With DFT (r2SCAN), we obtain for ZnAl2Se4 (C2/m) a volume of 20.5 Å3/atom. In experiments on ZnAl2Se4 (I-4), the volume is 23.58 Å³/atom (diffraction).

Calculations on Cu4ZrTi2O8 (P2/m) with DFT (r2SCAN) yield an E_form of -2.19 eV atom⁻¹.

Calculations on Cu2RhIrRe2S8 (P-1) with hybrid DFT (HSE06) yield an E_form of -0.54 eV atom⁻¹.

Calculations on YCoMnF7 (Cc) with r2SCAN+U yield a mass per unit volume of 4.44 g/cm^3 and an E_hull (compound itself excluded from the hull) of 39 meV per atom.